compound; space group; case; functional; result; experimental value
CoP2; P21/c; -; hybrid DFT (HSE06); computed E_gap 0.77 eV; band gap 0.34 eV (powder, temperature dependence of resistivity)
2H-TaLiSe₂; -; -; DFT (r2SCAN); "shear modulus 50 GPa; E-modulus 122 GPa"; -
CuScSnS3; Cmc21; -; DFT (r2SCAN); cell volume per atom 20.4 Å³ per atom; -
Hg₅As₂I₄; I4̄; -; r2SCAN+rVV10, averaged at 300 K; direction-averaged hole mass 1.48 m_0; -
α-manganese(II) selenide; Fm3̄m; -; r2SCAN+rVV10; effective mass of electrons 1.20 m_0; -
SnSe (tin(II) selenide); P2₁3; -; DFT (r2SCAN); "volumetric mass density 5.72 g cm⁻³; energy relative to the most stable decomposition products 43 meV atom⁻¹; cohesive energy (E_coh) 3.31 eV per atom"; SnSe (Pnma): density 6.179 g/cm³ (273 K), cohesive energy 619 kJ/mol, or 3.21 eV per atom (heats of formation)
ZnAs2N4; Fd-3m; temperature: 300, bands: hse06, carriers: electrons, doping: 19; phonons at Γ and the response to a field (r2SCAN); "zero-frequency dielectric constant ε(0) given to AMSET 14.3; effective polar optical phonon energy ħω_po 80 meV"; -
Pt₂KS₃; R3̄m; -; HSE06 with spin-orbit coupling; "offset of the lowest direct bandgap above the fundamental bandgap (HSE06 hybrid functional with spin–orbit interaction) 0.00 eV; E_g(HSE06) − E_g(HSE06+SOC) 0.08 eV"; -
WTa₂B₂; P4/mbm; -; PBEsol, Reuss's bound at 300 K; Reuss-averaged bulk modulus at 300 K (PBEsol) 300 GPa; -
YbCuAs; P63/mmc; -; hybrid DFT (HSE06); computed E_gap 0.10 eV; -
CsMgI₃ (cesium magnesium iodide); P6₃/mmc; -; r2SCAN+rVV10; "electron density-of-states effective mass 0.83 m_0; electron effective mass in the lightest direction 0.50 m_0; maximum directional electron effective mass 0.56 m_0; splitting between the lowest and next conduction bands at the conduction band minimum 0.72 eV; hole density-of-states effective mass 0.99 m_0; lowest hole effective mass in any crystal direction 0.89 m_0"; -
In₃TlAu₃La; Pmm2; -; DFT (r2SCAN); "highest Γ-point phonon frequency without LO–TO splitting 157 1/cm; lowest optical phonon frequency 24 1/cm; vibrational frequency of lanthanum moving in phase with its own copies 57 1/cm"; -